DFT results

[PBEsol] NbBiO4 (No. 13): mean atomic volume = 13.0 Å3/atom [experiment: NbBiO4 (P-1): volume 13.55 Å³/atom (diffraction)]
[HSE06] Ni2Ti2SiGe (No. 11), 2 + 2 superlattice: mean atomic volume = 13.2 Å3/atom
[SevenNet-0 (machine-learned potential)] CuLuSi (No. 194): mean atomic volume = 17.6 Å3/atom [experiment: volume 17.33 Å³/atom (diffraction)]
[MACE-MPA-0 (machine-learned potential)] Ag2AuPt (No. 166), 4 + 4 superlattice: mean atomic volume = 17.1 Å3/atom